Calculated properties

Calculations on NaLuSe2 (space group R-3m) with DFT (r2SCAN) yield a density of 6.02 g/cc and a formation energy ΔEcp relative to the most competing phases of -149 meV atom⁻¹. With r2SCAN+D4, we obtain for GeSeTe2Ti (space group Pnma) (gap: HSE06, wavelength: 589, thickness: 500) a calculated Kane energy at the minimum direct band gap of 0.02 eV. Calculations on HoAgSe2 (space group P212121) (U: 5, valence: 3) with r2SCAN+U, with Ho³⁺ and U = 5 eV yield a highest filled 4f level in r2SCAN+U of -5.9 eV and a bottom of the unoccupied 4f states (r2SCAN+U) of 2.2 eV. Calculations on La2LiSb4 (space group P-4m2) with DFT (r2SCAN) yield a magnetic moment of 0.0 Bohr magnetons per atom. With DFT (r2SCAN), we obtain for N3WY (space group Pna21) a magnetic moment of 0.0 Bohr magnetons per atom. With DFT (PBE), we obtain for Co6Ge6Zr (space group P6/mmm) a heat of formation of -0.3 eV atom⁻¹. Calculations on Br4HgTl2 (space group Pbam) with hybrid DFT (HSE06) yield a calculated direct band gap of 2.65 eV. Calculations on SiBr2F2 (space group Fmm2) with hybrid DFT (HSE06) yield a magnetic moment of 0.0 Bohr magnetons per atom. Calculations on rhodium ditelluride (space group Pa-3) with DFT (PBE) yield a density of 8.55 g/cc, a formation energy ΔEcp relative to the most competing phases of 26 meV atom⁻¹, an energy of cohesion of 3.91 eV atom⁻¹ and a density of states at the Fermi level of 0.71 per eV per atom. In the lab, it shows a density of 8.84 g/cm³ (pyrite, polycrystal). With r2SCAN+rVV10, we obtain for zinc hydroxyfluoride (space group P3m1) a calculated energy gap of 3.5 eV. Experiment gives Zn(OH)F (Pna21) an optical gap of 3.6 eV (298 K, direct transition assumed, UV-Vis Tauc plot). With DFT (r2SCAN), we obtain for Co4NiPt (space group Amm2) a heat of formation of 0.0 eV atom⁻¹. Calculations on bismuth triiodide (space group P63/m) with DFT (PBE) yield a density of 4.21 g/cc, a formation energy ΔEcp relative to the most competing phases of 81 meV atom⁻¹ and an energy of cohesion of 2.02 eV atom⁻¹. In the lab, BiI3 (R-3) shows a cohesive energy of 1.62 eV per atom (heats of formation). In the lab, BiI3 (hexagonal, R-3) shows a density of 5.8 g/cm³ (298 K). With hybrid DFT (HSE06), we obtain for double perovskite Ba2INaO6 a calculated direct band gap of 4.45 eV. Calculations on Fe3NiO8V2 (space group C2/m) with DFT (r2SCAN) yield a V/N of 10 Å3/atom. With DFT (r2SCAN), we obtain for Ba2EuO6Ta (space group R-3) a heat of formation of -3.3 eV atom⁻¹. Calculations on Mn3Rh (space group Immm) with DFT (r2SCAN) yield a density of 7.93 g/cc, a formation energy ΔEcp relative to the most competing phases of 17 meV atom⁻¹, an energy of cohesion of 4.10 eV atom⁻¹ and a density of states at the Fermi level of 0.54 per eV per atom. Calculations on As2Au3K3 (space group R-3m) with r2SCAN+rVV10 yield a magnetic moment of 0.0 Bohr magnetons per atom. With DFT (r2SCAN), we obtain for B2BeCrV (space group P42/mnm) a largest site-resolved magnetic moment of 1.49 Bohr magnetons, a μ0M of 0.63 T, an abs(P(EF)) of 33 % and a magnetic energy difference ΔE = E_other − EFM (lowest-energy other order) of 48 meV per magnetic atom. With DFT (r2SCAN), we obtain for BiCsO6RaTh (space group P4/nmm) a heat of formation of -2.5 eV atom⁻¹. With DFT (PBE), we obtain for PbMgF6 (space group R-3) a V/N of 15 Å3/atom. In experiments on it, the volume is 13.88 Å³/atom (diffraction). With DFT (r2SCAN), we obtain for C2ReU (space group Pnma) a density of 15.09 g/cc, a formation energy ΔEcp relative to the most competing phases of -11 meV atom⁻¹, an energy of cohesion of 7.32 eV atom⁻¹ and a density of states at the Fermi level of 0.48 per eV per atom. With DFT (r2SCAN), we obtain for FeGe4Mn3U2 (space group P4/nmm) (remark: the magnetic order is undecided) a magnetic moment of 0.9 Bohr magnetons per atom. Calculations on CrCs2S3 (space group C2/m) with DFT (r2SCAN) yield a largest site-resolved magnetic moment of 1.61 Bohr magnetons, a μ0M of 0.00 T and a magnetic energy difference ΔE = E_other − EFM (lowest-energy other order) of -57 meV per magnetic atom. With HSE06 with spin-orbit coupling, we obtain for alpha-palladium(II) chloride a calculated energy gap of 2.3 eV. Calculations on silver dicyanamide (space group P3121) with r2SCAN+rVV10 yield a density of 3.60 g/cc, a formation energy ΔEcp relative to the most competing phases of 411 meV atom⁻¹ and an energy of cohesion of 5.11 eV atom⁻¹. With DFT (PBE), we obtain for Ca3CrHN3 (space group P63/m) a density of 3.12 g/cc, a formation energy ΔEcp relative to the most competing phases of -4 meV atom⁻¹ and an energy of cohesion of 4.40 eV atom⁻¹. With r2SCAN+rVV10, we obtain for Ba2BeP2 (space group Ibam) a magnetic moment of 0.0 Bohr magnetons per atom. With DFT (PBE), we obtain for Na5LiO3 (space group C2/m) a density of 2.22 g/cc, a formation energy ΔEcp relative to the most competing phases of 33 meV atom⁻¹ and an energy of cohesion of 3.09 eV atom⁻¹. Calculations on Au6CeFe (space group Fm-3m) with DFT (PBE) yield a V/N of 19 Å3/atom. With hybrid DFT (HSE06), we obtain for Ba2MoO6Ta (space group Fm-3m) a density of 7.83 g/cc. With DFT (r2SCAN), we obtain for As2BaFeTi (space group P42/mmc) a calculated energy gap of 0.0 eV. With DFT (r2SCAN), we obtain for BiY2 (space group I4/mmm) a transport spin polarization (negative if minority spins dominate) of 31 %.